Compound  Space group  Case  measured  Theory  Remark  Result
Pt2Hf2S3Se5  Cm  ultrathin sheet, 1L  -  r2SCAN+D3(BJ)  -  formation enthalpy -0.89 eV per atom
lanthanum orthovanadate  I41/a  (001)-oriented surface, 11.9 Å thick film  bulk LaVO4 (monoclinic monazite, P21/c): band gap = 3.5 eV (powder)  HSE06  -  calculated band gap E_g 4.62 eV
Ga2NAs  R3m  (11-20)-oriented surface, 3.6 Å thick film  -  WC  -  calculated lowest direct bandgap 2.236 eV
Ga4Mg2Ca3  C2/m  neutral gallium vacancy (VGa) (3-fold site), 27 atoms per supercell  -  PBEsol  -  mean outward NN displacement Δr around the defect -0.146 angstrom; largest displacement of a host atom 0.654 angstrom
HgCu2GeS3Se  Cm  substitutional gallium impurity at the mercury site (GaHg), 1-in-4 replacement  -  HSEsol  doubtful  net μ_spin per cell 0.000 μ_B; maximum spin magnetic moment on a single atom 0.000 μ_B
Mg2Cd3S5  I-4m2  (100) surface, 4.1 Å film  -  PET-OMat-S (machine-learned potential)  -  specific surface energy 0.36 J m⁻²
Zn2PAt  I-42d  -  -  PBEsol  without LO-TO splitting  ω_max(Γ) 402 1/cm
Ir3Ti2Ca  P4/mmm  -  -  HSE06  -  average DOS within approximately ±0.2 eV of the Fermi level 0.370 states/eV per atom
Hg2BeTe3  Cmc21  (100)-oriented surface, 19.6 Å thick film  -  PBEsol  -  ionization potential (IP) 4.94 eV
potassium hexabromoiridate  C2/m  -  -  HSE06  -  maximum spin magnetic moment on a single atom 0.685 μ_B
FeMn  P-6m2  -  -  HSE12s  -  average DOS within approximately ±0.4 eV of the Fermi level 0.851 states/eV per atom
Sn3Si3N8  C2  neutral nitrogen vacancy (VN) (site 3 of 4), pure-element reservoirs, 28-atom supercell  -  PBEsol  -  energy of formation 3.04 eV